Simulation summary

## SrAuAl4Ge2 (#166), neutral Au_Ge center, 32-atom supercell, referenced to the pure elements
vdW-DF3-opt2 results
remark: doubtful: it includes the strain energy of another functional's geometry
defect formation energy: 0.10 eV

## Hf3Ni2Ge3 (#63), Zr_Hf center (9-fold site), doped with 16.7% zirconium
DFT (r2SCAN) results
density of states within about 0.4 eV of the Fermi level: 0.508 states/eV per atom

## Bi2O2Te (#139), Mn_Bi center, 1 out of 10
r²SCAN+rVV10 results
remark: doubtful: it includes the strain energy of another functional's geometry
substitution energy: -0.84 eV

## Ir5Rh3 (#65), Pt_Rh center (next to 10 Ir and 2 Rh), 1 out of 12
DFT (r2SCAN) results
lattice constant a: 7.658 Å
lattice constant b: 7.670 Å
lattice constant c: 3.829 Å
mean distance from the doped site to its 12 nearest neighbours: 2.727 Å
change in volume per atom: 0.347 %

## CoPtCu2 (I-4m2)
DFT-PBEsol results
net moment: 0.51 μB/atom

## TlSe-type InGaTe2, Sn_Te center, 1 out of 16
SCAN+rVV10 results
remark: doubtful: it includes the strain energy of another functional's geometry
substitution energy: 1.41 eV

## NbRuCu(110) slab (#107), 9.1-Å-thick slab
DFT-PBEsol results
surface energy: 2.22 J/m2

## Sr2RuCuZn6 (C2/m)
DFT (r2SCAN) results
volume: 20.5 Å³/atom

## Cu2HgIn2S5(010) slab (#8), 3.9-Å-thick slab
DFT (r2SCAN) results
surface energy: 0.39 J/m2

## Cd3HgSSe3 (#38)
DFT (r2SCAN) results
density: 5.937 g/cm³
mean distance to the nearest neighbour: 2.608 Å
lattice constant a: 4.310 Å
lattice constant b: 8.610 Å
lattice constant c: 12.16 Å
mean distance from Cd to its 4 nearest neighbours: 2.634 Å

## LaNbO4 (I41/a)
hybrid DFT (HSE06) results
computed widest gap near the Fermi level: 5.770 eV
computed gap between filled and empty levels: 5.770 eV
measured: LaNbO4 (C2/c): optical gap 4.35 eV (from a fit that allows for excitons, at an unstated temperature, by diffuse reflectance, on a powder)

## Hf3Ti2Se10 (#164), N_Se center (site 3 of 5), 1 out of 30
HSE06+D3(BJ) results
computed widest gap near the Fermi level: 0.389 eV
computed gap between filled and empty levels: 0.000 eV

## Zn8S4Se3Te (Pmm2), neutral Zn vacancy (site 4 of 5), 32-atom cell
hybrid DFT (HSE06) results
remark: doubtful: the moment doesn't fit the electron count, so bands are partly filled on this k-mesh
computed widest gap near the Fermi level: 1.856 eV
computed gap between filled and empty levels: 0.000 eV
net spin moment of the cell: 1 μB
largest spin moment on one atom: 0.305 μB

## Ir2Co3 (I4/mmm), Pd substituting for Ir, 1 in 10
DFT-PBEsol results
substitution energy: 0.27 eV

## La3GaSi(100) slab (#11), 13.7-Å-thick slab
HSEsol results
computed band gap: 0.00 eV

## Sr2TiTaO6 (#225), Rb_Sr center, 1 out of 8
r²SCAN+SOC results
density of states within about 0.4 eV of the Fermi level: 0.190 states/eV per atom

## Ca2Ir5B4 (Fmmm), Cu substituting for Ir (site 3 of 3), 1 in 15
DFT-PBEsol results
density of states within about 0.4 eV of the Fermi level: 0.225 states/eV per atom

## Rh3Ga4 (#166), Au_Rh center (14-fold site), 1 out of 12
OFR2 results
remark: doubtful: it includes the strain energy of another functional's geometry
substitution energy: 1.19 eV

## Na2MnSiO4 (#7), neutral Va_O center (site 2 of 4), 32-atom supercell, referenced to the pure elements
DFT-PBEsol results
defect formation energy: 5.29 eV

## Ti2Sn3SSe9 (Cm), sheet, 2 layers
DFT (LDA) results
work function: 6.00 eV

## Hf4NiGe (#97), neutral Hf_Ni center, 24 atoms per supercell
DFT (r2SCAN) results
density of states within about 0.4 eV of the Fermi level: 0.945 states/eV per atom

## Au2Ag3 (#139), Ni_Ag center (next to 4 Ag and 8 Au), 1 out of 15
DFT-PBEsol results
density of states within about 0.4 eV of the Fermi level: 0.326 states/eV per atom

## Sc3SnO(100) slab (#127), 12.3-Å-thick slab
hybrid DFT (HSE06) results
density of states within about 0.2 eV of the Fermi level: 0.547 states/eV per atom

## HfSi4Ge2C7 (#8)
DFT (r2SCAN) results
mean distance from Si to its 4 nearest neighbours: 1.905 Å
mean distance from Ge to its 4 nearest neighbours: 1.982 Å

## TaW2MoP4(11-20) slab (#187), 6.5-Å-thick slab
DFT-PBEsol results
work function: 4.56 eV

## Sr2PdIn2, film, in (001) orientation,, around 11 Å in thickness, indices relative to the ordered structure's axes
vdW-DF-cx results
density of states within about 0.2 eV of the Fermi level: 0.768 states/eV per atom

## LaPdCuGa (#160)
AM05 results
density of states within about 0.2 eV of the Fermi level: 0.666 states/eV per atom
mean Fermi velocity: 4.303 10⁵ m/s

## Ca5MgSe6 (#189)
MS1 results
hole mass (harmonic mean over directions): 0.494 m_e

## CsRbTlSb (#44)
DFT-PBEsol results
shear modulus (Hill average): 6.87 GPa
Young's modulus (Hill average): 17.57 GPa
Poisson's ratio (Hill average): 0.280
longitudinal speed of sound in a polycrystal: 2.033 km/s
transverse speed of sound in a polycrystal: 1.124 km/s
elastic Debye temperature: 107.6 K

## Mg2Y2Cu (Ibam)
PET-OMat-S (machine-learned potential) results
volume: 24.1 Å³/atom

## Mg2SiO4 (#164), In_Si center, doped with 25% indium
hybrid DFT (HSE06) results
remark: doubtful: the k-points may have missed a band edge, or a crossing of bands
computed widest gap near the Fermi level: 4.627 eV
measured: undoped Mg2SiO4 (forsterite, Pnma): band gap 8.4 eV (single crystal)

## double perovskite NaBa2O6I(110) slab, 8.8-Å-thick slab
DFT-PBEsol results
electron affinity: 3.61 eV